Simulation summary

Compound & Symmetry & System & Method & Remark & Result & experiment \\
\hline
Ta4V4Al3Sn & P2/m & - & r²SCAN+D3(BJ) & - & average volume per atom 15.6 A^3/atom & - \\
orthorhombic RhB2 & Pmmn & - & PBEsol+DMFT & - & theoretical band gap 0.00 eV & - \\
trigonal Sn2GeSe3 & P3m1 & -0.8% biaxial strain in the (11-20) plane & LDA & - & energy difference ΔE with respect to the unstrained lattice 1.572 meV atom⁻¹; half-trace of the in-plane stress tensor (compression negative) -0.551 GPa & - \\
TiPtO4 & I41md & - & PBEsol & - & average volume per atom 10.6 A^3/atom & - \\
Ag2ZnGeTe4 & I-42m & - & r²SCAN & - & lattice parameter a 6.149 angstrom; c lattice constant 12.96 angstrom; D_calc 5.858 g/cc; mean distance to the closest neighbouring atom 2.674 angstrom & - \\
tetragonal SrY3Zn2 & P4/mmm & - & PBEsol & - & compression modulus 39 GPa & - \\
orthorhombic Ca2Pt5AuAl4 & Cmmm & - & PBEsol & - & distance from gold to the furthest atom in its first coordination sphere 2.791 angstrom & - \\
orthorhombic monochlorosilane & Pmn21 & - & HSE06+D3 & - & theoretical band gap 6.61 eV & - \\
triclinic GaPSSe3 & P1 & - & DSH & - & theoretical band gap 3.04 eV & - \\
ZnIn2SnN4 & I-4 & - & r²SCAN & - & average volume per atom 14.5 A^3/atom & - \\
WTeCl4 & P-1 & - & r²SCAN+D3(BJ)-ATM & - & theoretical band gap 0.91 eV & - \\
hexagonal RbAlSi & P-6m2 & - & PBEsol & - & compression modulus 33 GPa & - \\
trigonal SrAl2C2 & P-3m1 & - & PBEsol & - & average volume per atom 13.9 A^3/atom & - \\
orthorhombic Ag2HgSnS2Te2 & Fmm2 & - & PET-OMAD-S (machine-learned potential) & - & modulus of rigidity (Hill average) 11.58 GPa; Hill-averaged Young's modulus 32.15 GPa; Hill-averaged Poisson ratio 0.388; polycrystalline longitudinal sound velocity 3.170 km/s; polycrystalline shear wave velocity 1.356 km/s; Debye temperature from elastic wave velocities 150.0 K & - \\
CoIrSi4 & R-3m & - & HSEsol+SOC & - & average volume per atom 13.5 A^3/atom & - \\
rhombohedral Hf3NbN3 & R3m & - & SevenNet-0 (machine-learned potential) & without LO-TO splitting & highest Γ-point phonon frequency 498 1/cm & - \\
orthorhombic tin disulfide & Ibam & - & MACE-MPA-0+D3(BJ) (machine-learned potential) & - & average volume per atom 28.4 A^3/atom & - \\
beta-Sn & I41/amd & -1% biaxial strain in the (110) plane & GFN1-xTB (tight binding) & - & min. optical phonon freq. at Γ (imag. as negative) -56.27 1/cm & - \\
orthorhombic calcium orthostannate & Pbam & - & HSE06 & - & min. optical phonon freq. at Γ (imag. as negative) 106.5 1/cm & - \\
orthorhombic ordered Hf0.75Ti0.25C & Cmmm & - & HSE06 & - & min. optical phonon freq. at Γ (imag. as negative) 131.6 1/cm & - \\
orthorhombic Ca3GeS4 & Pmm2 & - & r²SCAN & - & hole conductivity effective mass (directional harmonic mean) 0.678 m0 & - \\
tetragonal Ti4FeS4 & I4/m & - & PBEsol & - & compression modulus 117 GPa & - \\
tetragonal VSiW & I4mm & - & PBEsol & doubtful: differences from other cells or methods may come from unequal k-meshes, smearings or other settings & min. optical phonon freq. at Γ (imag. as negative) 178.6 1/cm & - \\
CaCl4 & P-1 & - & PBEsol & - & enthalpy of formation -1.50 eV per atom & - \\
WVMo2S8 & P-6m2 & on the lattice of WHfMo2S8 & rVV10 & - & magnetic moment 0.07 μB per atom & - \\
AsP3Te6 & Cm & - & HSE06+D3(BJ) & - & effective mass of electrons 0.17 m0 & - \\
tetragonal aluminum monoxycarbide & P-4m2 & - & B3LYP & - & theoretical smallest valence-to-conduction band gap at the same k-point 2.930 eV & - \\
Ag2Ga2STe3 & C2 & - & rSCAN & doubtful: it includes the strain energy of another functional's geometry & enthalpy of formation -0.39 eV per atom & - \\
cubic NiIn2 & Fm-3m & - & HSE06 & - & compression modulus 90 GPa & - \\
cubic MnGa & P213 & at 15 GPa & r²SCAN & without LO-TO splitting & highest Γ-point phonon frequency 312 1/cm & - \\
cubic LiAg3TiS4 & P-43m & - & PBEsol & - & εs 14.8 & - \\
monoclinic lanthanum niobate & P21/c & - & HSE06 & - & theoretical band gap 3.54 eV & LaNbO4 (monoclinic fergusonite, C2/c): band gap = 4.35 eV (powder, UV-vis diffuse reflectance) \\